First-principles data

FeGaSi2 (space group Cmcm) was studied in SevenNet-0 (machine-learned potential), where its volume equals 13.2 Å³/atom.
Sb4W5 (space group I4/m) was studied in PET-OMAD-S (machine-learned potential), where its volume equals 20.7 Å³/atom.
AlFe3Ge2 (space group P6/mmm) (no spin) was studied in DFT (PBEsol), where its volume equals 13.6 Å³/atom.
CoNi3Pt4Si4 (space group Pm) was studied in r2SCAN meta-GGA, where its volume equals 12.7 Å³/atom.
F2NiPt (space group R-3m) (+3.6% biaxial strain in the (0001) plane) was studied in rev-vdW-DF2, where its volume equals 14.9 Å³/atom.
AuPdSn4 (space group I-4m2) was studied in DFT (PBEsol), where its volume equals 22.6 Å³/atom.
Hg4PbS5 (space group I4/mmm) was studied in r2SCAN meta-GGA, where its volume equals 22.2 Å³/atom.
F6PdSr (space group R-3m) was studied in DFT (PBEsol), where its volume equals 13.1 Å³/atom.
Within DFT (PBEsol), Cd4MnPd5 (space group P4/mmm) (spins alternating (001) planes) is found to have a volume of 16.1 Å³/atom.
As3Ga6InN4 (space group R3m) was studied in DFT (PBEsol), where its volume equals 16.4 Å³/atom.
Within r2SCAN+D3(BJ), La2PbI2 (space group R-3m) (-0.5% biaxial strain in the (001) plane) is found to have a volume of 40.4 Å³/atom.
Within vdW-DF3-opt1, AgCu2Ni (space group P2/m) is found to have a volume of 12.5 Å³/atom.
CoGe8IrPd2 (space group C2) was studied in r2SCAN meta-GGA, where its volume equals 16.2 Å³/atom.
Cd5HgO6 (space group C2/m) (-0.8% biaxial strain in the (001) plane) was studied in DFT (PBEsol), where its volume equals 13.2 Å³/atom.
Within SevenNet-l3i5+D3(BJ) (machine-learned potential), BaGeLi2SSe3 (space group P1) is found to have a volume of 24.3 Å³/atom.
As2Ga3N (space group Imm2) was studied in DFT (PBEsol), where its volume equals 18.3 Å³/atom.
Hg4SeTe5Zn2 (space group Cm) was studied in Stillinger-Weber (force field), where its volume equals 30.8 Å³/atom.
Within PET-MAD-S 1.6 (machine-learned potential), BiLa2SbY (space group Pmc21) is found to have a volume of 32.6 Å³/atom.
Within MACE-MPA-0 (machine-learned potential), Hg5Pt (space group P-62m) (remark: doubtful: it relaxed to a cell whose proportions differ from the given one's by over 8%) is found to have a volume of 22.6 Å³/atom.
Within r2SCAN+D3(BJ), Ti2Pt3S5Se5 (space group P3m1) is found to have a volume of 20.4 Å³/atom.
When UPb3 (Pm-3m) is measured, the volume is 27.36 Å³/atom (diffraction). UPb3 (space group P4/mmm) was studied in r2SCAN meta-GGA, where its volume equals 28.8 Å³/atom.
Within DFT (PBEsol), Al3As6Ga2In (space group R3) is found to have a volume of 23.6 Å³/atom.
Within r2SCAN meta-GGA, CdLi2Te2 (space group P21/m) is found to have a volume of 27.5 Å³/atom.
Within PET-OMat-S (machine-learned potential), Nb6PbS16 (space group Amm2) (at 4 GPa) is found to have a volume of 21.7 Å³/atom.